Cu2ZrP2 (0001) surface (#164), film 6.1 angstroms in thickness / DFT (LDA) (remark: doubtful: it includes the strain energy of another functional's geometry) / surface formation energy 0.9 J/m^2
HfMoO5 (100) surface (#31), film 9.6 angstroms in thickness / DFT (PBEsol) / ionization potential 7.0 eV
Ga2Al2C3 (11-20) surface (#166), film 8.4 angstroms in thickness / DFT (PBE) / average nearest-neighbor distance ⟨dNN⟩ 1.982 angstrom / slab thickness between the outermost nuclei 6.963 angstrom / minimum atomic pair distance r_min 1.952 angstrom
VFe3N (#123) / DFT (PBEsol) (remark: doubtful) / D(E) averaged from about 0.4 eV below to about 0.4 eV above EF 1.039 states/eV per atom / spin polarization near EF -15.08 % / largest local spin magnetic moment μ_spin 2.221 μB
MgZn2O3 (100) surface (#5), film 4.8 angstroms in thickness / DFT (PBE) / surface formation energy 1.3 J/m^2
MnCo2 (0001) surface (#164), film 17.6 angstroms in thickness / DFT (PBEsol) (remark: doubtful: it includes the strain energy of another functional's geometry) / surface formation energy 2.6 J/m^2
SrAuSi3 (#107) / DFT (PBE) / atomic volume 20 Å^3/atom
γ-In2Se3 (#169), zinc-for-indium substitution (Zn_{In}) (5-fold site), 1/12 substitution / DFT (PBEsol) (remark: doubtful: the cells may differ in a second way, such as a distortion that only some of them made, so their differences needn't come from the stated change) / mean distance between the dopant and its 5 nearest neighbours 2.666 angstrom
PtNiSi (#156), neutral vacant silicon site (Va_{Si}) (next to 3 Ni and 4 Pt), periodic cell with 24 atoms / DFT (PBE) / mean radial displacement of the defect's first coordination shell (positive outward) -0.040 angstrom / maximum atomic displacement in the host lattice 0.118 angstrom
Nb2CoCuSn2 (11-20) surface (#156), film 8.7 angstroms in thickness / DFT (PBEsol) / calculated VBM–CBM gap 0.0 eV
Ga4Se3S (#156), neutral gallium self-interstitial (Ga_{i}), 32-atom supercell, referenced to the pure elements / r2SCAN+D3(BJ) (remark: doubtful: it includes the strain energy of another functional's geometry) / formation enthalpy 2.0 eV
YGaAl2N4 (010) surface (#12), film 7.7 angstroms in thickness / DFT (PBEsol) / E_vac − EF 4.2 eV
AuCuSb2, film, in (10-10) orientation,, with a thickness of about 11 Å / DFT (LDA) (remark: doubtful) / D(E) averaged from about 0.2 eV below to about 0.2 eV above EF 0.352 states/eV per atom
InAl2P3 (#119), neutral indium self-interstitial (In_{i}), 30-atom supercell, referenced to the pure elements / DFT (LDA) / formation enthalpy 4.1 eV
LiBSe2 (11-20) surface (#156), film 8.8 angstroms in thickness / HSE06@PBE / ionization potential 5.0 eV
TiNF (#109) / DFT (PBEsol) / calculated widest DOS gap near the Fermi level EF 1.625 eV / calculated E_gap (HOMO-LUMO) 1.625 eV
WSiC2 (11-20) surface (#160), film 6.2 angstroms in thickness / DFT (PBEsol) / ionization potential 4.8 eV
TaSe2 (P63/mmc) / optB88-vdW / atomic volume 23 Å^3/atom [experiment: volume = 21.58 Å³/atom (diffraction)]
InGa2Al2As5 (100) surface (#119), film 6.1 angstroms in thickness / DFT (PBEsol) / ionization potential 5.0 eV
Zn3Al2S6 (#146), gallium-for-zinc substitution (Ga_{Zn}), 1/9 substitution / DFT (PBEsol) / ΔE_sub 1.6 eV
W2S3Se (#31) / rev-vdW-DF2 / reciprocal of the direction-averaged inverse hole effective mass 0.683 m₀
Ti6BGaSi (P-6) / DFT (LDA) (remark: doubtful: it includes the strain energy of another functional's geometry) / E_mix (ref. Ti6BSi2 and Ti6BGa2, both P-62m) -1.245 meV atom⁻¹
dhcp Au (0001) surface, film 4.8 angstroms in thickness / SCAN / E_vac − EF 5.6 eV [experiment: Au (phase not stated): work function = 5.2 eV (high vacuum, free of Hg or oil contamination)]
Cs2HfCl6 (111) surface (#225), film 11.9 angstroms in thickness / optB88-vdW / ionization potential 7.0 eV
K4ZnP2 (11-20) surface (#166), film 5.6 angstroms in thickness / DFT (PBE) / ionization potential 1.4 eV
W2MoCrN4 (#8) / DFT (PBE) / magnetization M 0.2 μB per atom
Hf2ZrS6 (#12), isolated sheet, N = 2 layers / DFT (LDA) / cleavage energy 0.3 J/m^2
Bi4Se4IBr3 (#6) / DFT (r2SCAN) / me* 0.35 m₀
BeGeAs2 (#156) / PET-MAD-S 1.6 (machine-learned potential) (remark: without LO-TO splitting) / maximum zone-center phonon frequency (no LO-TO splitting) 525 cm-1
Ga2AlAs3 (Pm) / DFT (PBEsol) / enthalpy of formation -0.4 eV/atom
TiTa3O8 (#10) / PW91 (remark: doubtful: it includes the strain energy of another functional's geometry) / enthalpy of formation -2.8 eV/atom
Ca2OsH6 (Fm-3m), (111) surface, 8.3 Å film / DFT (PBE) / ionization potential 3.8 eV